DFT results

We ran mBEEF on Zn₂Hg₂PbSe₅ (I4̄m2, #119) and found that its effective mass of electrons is 0.15 m_0.
We ran PBEsol+U on SnZn₂Se₃S (Cm, #8) and found that its effective mass of electrons is 0.17 m_0.
We ran PBEsol on La2OS2 (Ibam) and found that its effective mass of electrons is 0.43 m_0.
We ran r2SCAN on MgBa₃O₄ (Pm3̄m, #221) and found that its effective mass of electrons is 0.29 m_0.
We ran mTASK on CaMgCd₂Se₄ (P2/m, #10) and found that its effective mass of electrons is 0.28 m_0.
When In₇P₆As (R3m, #160) is calculated with PBEsol (remark: doubtful: the gap is so narrow that the bands may be inverted), the effective mass of electrons is 0.03 m_0.
When CaNbSbO6 (Cm) is calculated with optPBE-vdW, the effective mass of electrons is 0.73 m_0.
We ran r2SCAN on In₂ScYN₄ (Pmm2, #25) and found that its effective mass of electrons is 0.24 m_0.
We ran r²SCAN+D3(BJ)-ATM on CuAu-ordered copper indium disulfide and found that its effective mass of electrons is 0.08 m_0. Experimentally, CuInS2 (I-42d) has an electron mass of 0.16 m_e.
We ran PBEsol on WLi₃O₃F₃ (R3, #146) (remark: doubtful) and found that its effective mass of electrons is 5.12 m_0.
When Bi₄P₂S₃ (P3̄m1, #164) is calculated with r²SCAN+D3(BJ), the effective mass of electrons is 0.15 m_0.
When WPbCaO₆ (P312, #149) is calculated with r²SCAN+rVV10, the effective mass of electrons is 0.52 m_0.
We ran PBEsol on GeHf₂C₃ (P3m1, #156) (remark: doubtful) and found that its effective mass of electrons is 0.57 m_0.
When MgGe₄Se₅ (C2/m, #12) is calculated with PBEsol (remark: doubtful), the effective mass of electrons is 0.18 m_0.
We ran r2SCAN on MoLa₆O₁₂ (R3̄, #148) (remark: doubtful) and found that its effective mass of electrons is 5.52 m_0.
When Sr2ZrPbO6 (Pm) is calculated with HSE06, the effective mass of electrons is 0.63 m_0.
We ran SCAN on Pb₃BaF₈ (Pm3̄m, #221) and found that its effective mass of electrons is 1.03 m_0.
When CuInSrS₃ (Cmcm, #63) is calculated with LDA, the effective mass of electrons is 0.19 m_0.
We ran HSEsol on ZrSi₄C₅ (I4̄, #82) and found that its effective mass of electrons is 1.07 m_0.
We ran r2SCAN on Li₃Fr₂Cl₅ (C2/m, #12) and found that its effective mass of electrons is 0.41 m_0.
When Sn₅GeSi₄ (Imm2, #44) is calculated with r2SCAN, the effective mass of electrons is 0.14 m_0.
When Rb₂TeO₂F₄ (C2/m, #12) is calculated with r2SCAN, the effective mass of electrons is 0.82 m_0.
When B₃N₂P (I4̄m2, #119) is calculated with PBEsol, the effective mass of electrons is 0.41 m_0.
When ZnCdSi₂Sb₂P₂ (C2, #5) is calculated with SCAN+rVV10, the effective mass of electrons is 0.18 m_0.